Simulation summary

Cu2CdSnSe3S (Cm) / HSE06 / calculated least direct gap 0.76 eV
Ga₃SbAs₂ (No. 36) / r2SCAN / formation energy -0.34 eV/atom
YGe₁₅Si₂ (No. 164) / PBEsol / volume 22.3 Å³/atom
BiCu₃Mg₂O₆ (No. 12) / HSE06 / formation energy -1.38 eV/atom
YSn₂Ge (No. 63), (041) surface / r2SCAN / surface energy 0.70 J/m2
Cu₆HfO₈ (No. 225) / r2SCAN+U / bulk modulus 151 GPa
NbPtAl (No. 63), (101) surface / r2SCAN / surface energy 2.24 J/m2
Ta₅C₄N (No. 160) / r2SCAN / net magnetic moment 0.00 μB/atom
La2Be29Si4 (P321) / r2SCAN / formation energy -0.09 eV/atom
HfRuIn (No. 107) / r2SCAN / density 11.10 g/cm³ / energy above competing phases 111 meV/atom / cohesive energy 5.49 eV/atom / states at Fermi level 0.46 per eV per atom
NiPSe (No. 198), (100) surface, spin polarization neglected / r2SCAN / work function 5.13 eV
rucklidgeite (PbBi₂Te₄) / r2SCAN+rVV10 / density 7.78 g/cm³ / energy above competing phases -2 meV/atom / cohesive energy 2.94 eV/atom; vs experimental value: density = 7.93 g/cm³ (trigonal, X-ray density)
HfTiO4 (P2/c), (021) surface / r2SCAN+U / surface energy 1.41 J/m2
BaInI₃ (No. 62) / r2SCAN / density 4.67 g/cm³ / cohesive energy 3.09 eV/atom
CoNi₃Ge₄ (No. 6) / r2SCAN / shear modulus 75 GPa / Young's modulus 194 GPa
Cs2SnF4 (I4/mmm) / HSE06 / calculated least direct gap 3.12 eV / calculated band gap with spin-orbit coupling 3.03 eV
BiIn2O3F3 (Pbcm) / r2SCAN+rVV10 / volume 13.2 Å³/atom
Ti₂Ga₅Ge (No. 123) / r2SCAN / density 6.94 g/cm³ / energy above competing phases 28 meV/atom / cohesive energy 3.79 eV/atom / states at Fermi level 0.23 per eV per atom
Li2MgSiTe2Se2 (Pc) / HSE06 / calculated least direct gap 2.83 eV / calculated band gap with spin-orbit coupling 2.75 eV
Mg5TeSe3S (Cm) / HSE06+D3 / calculated least direct gap 1.94 eV / calculated band gap with spin-orbit coupling 1.76 eV / density 4.33 g/cm³ / energy above competing phases 36 meV/atom
Zr₃Si₃TeSe₂ (No. 35) / r2SCAN+rVV10 / net magnetic moment 0.00 μB/atom
Tl₄Sr₈Nb₁₁ReO₄₀ (No. 75) / r2SCAN / volume 14.6 Å³/atom
Mg8Zn3GaSe12 (Cm) / r2SCAN / calculated band gap with spin-orbit coupling 0.78 eV
Tl₂WO₄ (No. 2) / r2SCAN+U / formation energy -1.71 eV/atom; vs experimental value: Tl2WO4 (phase not stated): formation enthalpy = -1159 kJ/mol (298 K)
LaGa₆ (No. 12), (201) surface / RPBE (remark: on (201), O next to La, H to Ga and La) / barrier to splitting gaseous H2O in RPBE 0.28 eV / barrier to splitting adsorbed H2O in RPBE 0.76 eV / transition-state energy for splitting H2O in RPBE 0.28 eV
PtGa₅Al₃O₁₄ (No. 1) / r2SCAN / net magnetic moment 0.00 μB/atom
AgI (No. 15) / HSE06+D3 / calculated least direct gap 1.77 eV / calculated band gap with spin-orbit coupling 1.68 eV / density 6.48 g/cm³ / energy above competing phases 49 meV/atom; vs experimental value: AgI (P63mc): band gap = 2.8 eV; AgI (phase not stated): band gap = 2.8 eV (298 K); AgI (β): density = 5.67 g/cm³ (β form or βγ mixture at ordinary temperature)
Ge₃Se₅F₂ (No. 20), (010) surface / r2SCAN+rVV10 / semilocal ionisation energy 7.42 eV / semilocal electron affinity 5.42 eV
FeWN₂ (No. 186) / r2SCAN / shear modulus 116 GPa / Young's modulus 307 GPa
Na₆Sr₃Zr₂₆N₃₉ (No. 143) / a learned potential, on a structure that the potential relaxed and DFT didn't / volume by a learned potential, on a structure that it relaxed and DFT didn't 13.89 Å³ per atom / formation energy by a learned potential, on a structure that it relaxed and DFT didn't -1.527 eV per atom / energy above rivals by a learned potential, on a structure that it relaxed and DFT didn't 48 meV per atom
Pb2Ge(SeO3)4 (P21/c) / r2SCAN / net magnetic moment 0.00 μB/atom
ThPaC₂ (No. 166), (10-14) surface / r2SCAN+rVV10 / work function 2.34 eV